Calculated properties

1. hexagonal SrAu5 [No. 191]: r²SCAN volume 21.3 Å^3/atom [observed: volume 21.10 Å³/atom (diffraction)]
2. rhombohedral LiAlC [No. 166]: r²SCAN volume 10.3 Å^3/atom
3. cubic V57Te7 [No. 229]: r²SCAN volume 13.9 Å^3/atom
4. monoclinic KCuZrS3 [No. 11]: HSE volume 22.7 Å^3/atom
5. orthorhombic InOBr [No. 59]: rev-vdW-DF2 volume 21.7 Å^3/atom
6. rutile-type ZrO2: r²SCAN volume 12.9 Å^3/atom [observed: ZrO2 (P21/c): volume 11.88 Å³/atom (diffraction)]
7. triclinic CaYAlTiO6 [No. 2]: r²SCAN volume 10.6 Å^3/atom
8. trigonal Sc4Pb2CN2 [No. 164]: r²SCAN volume 17.4 Å^3/atom
9. B2 ScPt: GGA-PBEsol volume 17.3 Å^3/atom [observed: volume 17.48 Å³/atom (diffraction)]
10. monoclinic HgZn3Se3S [No. 8]: r2SCAN+rVV10 volume 23.1 Å^3/atom
11. MnInN2 [I-42d]: r²SCAN volume 13.7 Å^3/atom
12. cubic CoIrAl2 [No. 225]: r²SCAN volume 12.6 Å^3/atom